Simulation summary

- Ni3V2S8 (Pbam): r2SCAN Bader volume averaged over Ni sites 10.7 Å³, Bader volume averaged over V sites 8.4 Å³, Bader volume averaged over S sites 22.1 Å³
- Li-Rh-Al compound LiRhAl2 (Fm-3m, cubic): r2SCAN volume per atom 13.4 A^3/atom; vs lab value: volume = 13.35 Å³/atom (diffraction)
- BiZnF6 (R-3): r2SCAN Bader volume averaged over Bi sites 15.0 Å³, Bader volume averaged over Zn sites 8.2 Å³, Bader volume averaged over F sites 16.1 Å³
- yttrium iridium boride YIr6B5 (C2/m, monoclinic): r2SCAN ⟨ε2^inter⟩ (800–2500 nm) 20
- lanthanum aluminum germanide LaAl3Ge3 (R-3, rhombohedral): r2SCAN (remark: metallic, and in good metals electrons carry most of the heat) B/G 1.52, longitudinal speed of sound 5.20 km s⁻¹, transverse sound velocity 3.08 km s⁻¹, average speed of sound 3.41 km s⁻¹, T_Debye 354 K, minimum lattice thermal conductivity 0.77 W m-1 K-1
- titanium tin vanadium sulfide TiSn2V2S6 (C2/m, monoclinic): r2SCAN average partial charge on titanium by Bader partitioning 1.84 e, average partial charge on tin by Bader partitioning 0.80 e, average partial charge on vanadium by Bader partitioning 1.48 e, average partial charge on sulfur by Bader partitioning -1.07 e
- BaCoIrGe2 (I-4m2): r2SCAN Ba 5d PDOS at EF (states/eV/Ba atom) 0.15, Co 3d PDOS at EF (states/eV/Co atom) 0.45, Ir 5d PDOS at EF (states/eV/Ir atom) 0.18, Ge 4s PDOS at EF (states/eV/Ge atom) 0.032, Ge 4p PDOS at EF (states/eV/Ge atom) 0.18
- KBr2Cl4 (I-42d, tetragonal): r²SCAN+rVV10 formation enthalpy -0.70 eV per atom
- Ba-Pt-Ag compound Ba4Pt3Ag (Pmm2, orthorhombic): r2SCAN ρλ along the worst axis 45.2 ×10⁻¹⁶ Ω m²
- Ca-Cu-Al compound CaCuAl3 (I4mm, tetragonal): r2SCAN imaginary dielectric function ε2 (interband only) at 3 eV 19, imaginary dielectric function ε2 (interband only) at 5 eV 4.6
- bismuth iron oxide Bi3FeO7 (P21, monoclinic): r²SCAN+U electron band mass 1.60 mₑ
- Ti-Mn-Ga compound Ti2Mn4Ga3 (C2/m, monoclinic): r2SCAN plasma frequency 1.97 eV, √⟨v_F²⟩ 3.08 ×10⁵ m/s, ρλ 41.5 ×10⁻¹⁶ Ω m², smallest intraband plasma frequency 0.95 eV, largest principal value of ωp 2.98 eV, ρ × λ (best axis) 18.8 ×10⁻¹⁶ Ω m²
- La-Pt-Ga compound La2Pt2Ga (C2/c, monoclinic): r2SCAN Ga 4s orbital occupancy per atom 1.2, DOS-weighted average of E − EF over occupied Ga 4s states -6.55 eV, Ga 4p orbital occupancy per atom 2.2, DOS-weighted average of E − EF over occupied Ga 4p states -2.50 eV
- hafnium titanium nickel arsenide HfTi2Ni4As4 (Pm, monoclinic): r2SCAN volume per atom 14.9 A^3/atom
- Sc-Mg-In compound ScMg2In (Amm2, orthorhombic): r2SCAN real part of the dielectric constant at a wavelength of 633 nm -5.7, ε″(633 nm) 21
- Sr3V2O8 (R-3m): r2SCAN Vzz at the V nucleus -0.84 ×10²¹ V/m², (Vxx − Vyy)/Vzz at the V site 0.00, absolute value of the nuclear quadrupole coupling constant of vanadium 1.05 MHz, highest NQR transition frequency for V 0.226 MHz
- MgIn2Se4 (P-1): HSE06 calculated minimum direct energy gap 1.98 eV, calculated electronic band gap Eg with SOC included 1.80 eV
- Ca2MgTaO6 (P21/c): r2SCAN N(EF) with SOC 0.60 per eV per atom, E_coh (SOC) 6.04 eV per atom
- Ta-W compound Ta5W2 (R-3m, rhombohedral): r2SCAN DOS(EF) 0.94 per eV per atom
- barium nickel antimonide BaNi2Sb2 (C2/m, monoclinic): r2SCAN wavelength at the reflectance minimum 460 nm, reflectance R(λ_dip) 30 %
- calcium copper gold nitride Ca2CuAuN (P21/m, monoclinic): r2SCAN ρλ along the worst axis 89.8 ×10⁻¹⁶ Ω m²
- barium niobium oxide Ba8Nb7O24 (P3m1, trigonal): r2SCAN average partial charge on barium by Bader partitioning 1.60 e, average partial charge on niobium by Bader partitioning 2.63 e, average partial charge on oxygen by Bader partitioning -1.30 e
- Zn4MnTe4Se (I-4, tetragonal): r²SCAN+rVV10 calculated slope of the minimum direct gap vs. ln(V/V0) -4.39 eV, fractional change in magnetic moment per fractional change in volume 0.08, hydrostatic bulk modulus 52.6 GPa
- CsFe(SO4)2 (P-3m1, trigonal): r²SCAN+U shifted to the HSE06 gap ordinary refractive index at 589 nm 1.71, refractive index nc at 589 nm 1.70